Calculated properties

We ran r2SCAN0 on RbFeTe2 (C2/c) and found that its largest local magnetic moment (spin contribution) is 3.742 Bohr magnetons.
When rutile vanadium dioxide (5 GPa) is calculated with HSE06, the largest local magnetic moment (spin contribution) is 0.886 Bohr magnetons.
When Sr2LaFeO6 (Fm-3m) is calculated with r2SCANh (remark: not the ground state), the largest local magnetic moment (spin contribution) is 2.824 Bohr magnetons.
We ran r2SCAN+rVV10 on Ba₂MnTeO₆ (Fm3̄m, No. 225) (under biaxial strain of -1.5% in the (001) plane) (remark: not the ground state) and found that its largest local magnetic moment (spin contribution) is 4.330 Bohr magnetons. In experiments on unstrained Ba2MnTeO6 (Fm-3m), the ordered moment is 4.34 μB (for Mn, 2.1 K, neutron powder diffraction).
When gadolinium pyrosilicate (Gd₂Si₂O₇) (C2/m, No. 12) is calculated with DD-r2SCANH, the largest local magnetic moment (spin contribution) is 6.954 Bohr magnetons.
When BaMnWO₆ (P312, No. 149) (+1% uniaxial strain parallel to [112̄0]) is calculated with PBEsol+U, the largest local magnetic moment (spin contribution) is 3.112 Bohr magnetons.
When Ba₂ZrMnO₆ (Fm3̄m, No. 225) is calculated with DD-PBE0 (remark: not the ground state), the largest local magnetic moment (spin contribution) is 2.823 Bohr magnetons.
When AgMnInS3 (P1) (+2% biaxial strain in the (001) plane) is calculated with N12, the largest local magnetic moment (spin contribution) is 3.994 Bohr magnetons, the E(ε) − E(0) is 4.410 meV/atom and the avg. in-plane stress (+ = tension) is 1.740 GPa.
We ran r2SCAN+rVV10 on Rb₂MnSnS₄ (I4̄2m, No. 121) and found that its largest local magnetic moment (spin contribution) is 4.406 Bohr magnetons.
We ran WC on Ba₂CrTaO₆ (Fm3̄m, No. 225) (remark: not the ground state) and found that its largest local magnetic moment (spin contribution) is 2.578 Bohr magnetons.
When nickel gallate (NiGa₂O₄) (P3̄m1, No. 164) is calculated with rVV10 (remark: doubtful), the largest local magnetic moment (spin contribution) is 1.541 Bohr magnetons.
When orthorhombic CuGeO3 (Pmma) (-1% uniaxial strain along [010]) is calculated with rVV10 (remark: not the ground state), the largest local magnetic moment (spin contribution) is 0.646 Bohr magnetons, the E(ε) − E(0) is 1.063 meV/atom and the uniaxial stress σ (positive in tension) is -2.758 GPa.
When Sr₂MnSnO₆ (I4/m, No. 87) (under biaxial strain of -2.4% in the (001) plane) is calculated with PBEsol+SOC, the largest local magnetic moment (spin contribution) is 2.648 Bohr magnetons and the maximum absolute m_orb over all atomic sites is 0.027 Bohr magnetons.
We ran r2SCAN+D3(BJ)-ATM on Ba₂V₃O₉ (P2₁, No. 4) (+2.25% uniaxial strain parallel to [001]) and found that its largest local magnetic moment (spin contribution) is 0.769 Bohr magnetons, its E(ε) − E(0) is 1.992 meV/atom and its uniaxial stress σ (positive in tension) is 1.930 GPa.
We ran SCAN on MoGaO₃ (P2₁/m, No. 11) (remark: not the ground state) and found that its largest local magnetic moment (spin contribution) is 2.574 Bohr magnetons.
We ran PBEsol on gadolinium fluorosulfide (GdSF) (P4/nmm, No. 129) and found that its largest local magnetic moment (spin contribution) is 6.898 Bohr magnetons.
When BaIrPdO₆ (P312, No. 149) is calculated with r2SCAN+SOC, the largest local magnetic moment (spin contribution) is 1.278 Bohr magnetons and the maximum absolute m_orb over all atomic sites is 0.070 Bohr magnetons.
When Mg₃Mn₂HgS₆ (P3m1, No. 156) is calculated with B3PW91 (remark: not the ground state), the largest local magnetic moment (spin contribution) is 4.496 Bohr magnetons.
When CuV2O6 (P-1) (+1% uniaxial strain along [001]) is calculated with HSEsol, the largest local magnetic moment (spin contribution) is 0.740 Bohr magnetons. In experiments on CuV2O6 (P-1), the ordered moment is 0.72 μB (for Cu, assuming one of two possible magnetic structures, extrapolated to 0 K, by neutron diffraction, on a powder).
We ran HSE06 on CsVS₂ (C2/c, No. 15) (-1% uniaxial strain parallel to [010]) and found that its largest local magnetic moment (spin contribution) is 0.015 Bohr magnetons.
We ran WC on Ba2TiMnO6 (Fm-3m) (remark: not the ground state) and found that its largest local magnetic moment (spin contribution) is 2.550 Bohr magnetons.
When Mn2OSe (I-42d) is calculated with PBEsol (remark: not the ground state), the largest local magnetic moment (spin contribution) is 3.988 Bohr magnetons.
When manganese selenide (MnSe) (Cmc2₁, No. 36) is calculated with optB88-vdW+U+SOC, the largest local magnetic moment (spin contribution) is 4.436 Bohr magnetons and the maximum absolute m_orb over all atomic sites is 0.010 Bohr magnetons.
When RbCeS2 (R-3m) is calculated with B1WC, the largest local magnetic moment (spin contribution) is 0.981 Bohr magnetons.